Calculated properties

Q: What does BLYP give for PtAl4Ge (P4/mmm) (remark: doubtful: it includes the strain energy of another functional's geometry)?
A: The energy of formation is -0.53 eV/atom.

Q: What does HISS give for TaNbCAs (P-3m1)?
A: The density of states within about 0.4 eV of the Fermi level is 0.246 states/eV per atom.

Q: What does r2SCAN+SOC give for the (11-20) surface of Mg8ScPt6 (R-3) (7.7 Å slab) (remark: doubtful: it includes the strain energy of another functional's geometry)?
A: The surface energy is 1.42 J/m2.

Q: What does r2SCAN+rVV10 give for Ni on the Mg site (Ni(Mg)) (site 2 of 3) in wadsleyite (Mg2SiO4) (1 out of 16)?
A: The net spin moment of the cell is 2 μB and the largest spin moment on one atom is 1.674 μB.

Q: What does r2SCAN meta-GGA give for Sn substituting for Zn in Ca5Zn2Al (Fmmm) (1 in 8)?
A: The lattice constant a is 11.19 Å, the lattice constant b is 11.29 Å, the lattice constant c is 15.24 Å, the mean distance from the doped site to its nearest neighbour is 2.699 Å and the change in volume per atom is 0.872 %.

Task: estimate the HSE06 hybrid DFT result for Al on the Ti site (Al(Ti)) in Cr3Si-type Ti3Pt (1 out of 24).
Answer: substitution energy -0.33 eV

Task: estimate the r2SCAN meta-GGA result for FrRbK2BrCl3 (Pm).
Answer: elastic Debye temperature 156.0 K

Task: estimate the BEEF-vdW result for cubic Cs2NaAlF6 (remark: doubtful: it includes the strain energy of another functional's geometry).
Answer: energy of formation -3.26 eV/atom

Task: estimate the GAM result for ScNiGa4 (P21/m).
Answer: density of states within about 0.4 eV of the Fermi level 0.316 states/eV per atom

Task: estimate the DFT (PBEsol) result for the (110) surface of Au2Al (Fm-3m) (17.0 Å slab).
Answer: surface energy 1.01 J/m2

Task: estimate the PBE0 result for a neutral K vacancy (V(K)) in Fr3K2AgSb2 (R-3m) (32-atom supercell).
Answer: net spin moment of the cell 1 μB and largest spin moment on one atom 0.154 μB

Task: estimate the HSE06 hybrid DFT result for a slab cut parallel to the (110) plane of Ti3WIr2 (roughly 9 Å in thickness, a {110} face of the cubic parent, outermost iridium substituted with rhodium).
Answer: work function 4.48 eV

Task: estimate the HSE06 hybrid DFT result for the (110) surface of ZrPd4Zn5 (P4/mmm) (4.3 Å slab).
Answer: work function 4.41 eV

Q: What does HSE06 hybrid DFT give for Ga3P2As (Cc)?
A: The calculated band gap is 2.15 eV.

Q: What does r2SCAN+D3(BJ)-ATM give for NaYSSe (R3m)?
A: The calculated smallest direct gap is 3.221 eV.

Q: What does DFT (PBEsol) give for a neutral Mg vacancy (V(Mg)) (8-fold site) in Mg3ZrPd4 (P4/mmm) (32-atom supercell)?
A: The density of states within about 0.4 eV of the Fermi level is 0.493 states/eV per atom.

Q: What does HSE06 hybrid DFT give for Ga-III (I4/mmm)?
A: The calculated band gap is 0.00 eV.
Experimentally, Ga (Cmce) has a band gap of 0 eV (a metal, no gap).

Q: What does PET-OMat-S (machine-learned potential) give for Ag7In2Sn (Cm)?
A: The volume is 19.6 Å³/atom.

Q: What does PET-OMat-S (machine-learned potential) give for Pd2Cu3Ag2 (Cm)?
A: The volume is 14.6 Å³/atom.

Task: estimate the HSE06 hybrid DFT result for the (11-20) surface of ZrAuIn (P63mc) (9.1 Å slab).
Answer: work function 4.34 eV

Task: estimate the HISS result for the (010) surface of ordered Mg0.2Cd0.8Se0.4Te0.6 (Cm) (4.5 Å slab).
Answer: ionization energy 6.44 eV

Task: estimate the MS-B86bl result for the (100) surface of CaPbO3 (Pnma) (8.9 Å film).
Answer: calculated smallest direct gap 0.995 eV

Task: estimate the r2SCAN+D3(BJ)-ATM+SOC result for a neutral Sr vacancy (V(Sr)) in SrLaRh2N2 (P-4m2) (24-atom supercell) (remark: doubtful).
Answer: density of states within about 0.4 eV of the Fermi level 0.379 states/eV per atom

Task: estimate the DFT (PBEsol) result for AlIn2Sb3 (Imm2).
Answer: volume 25.7 Å³/atom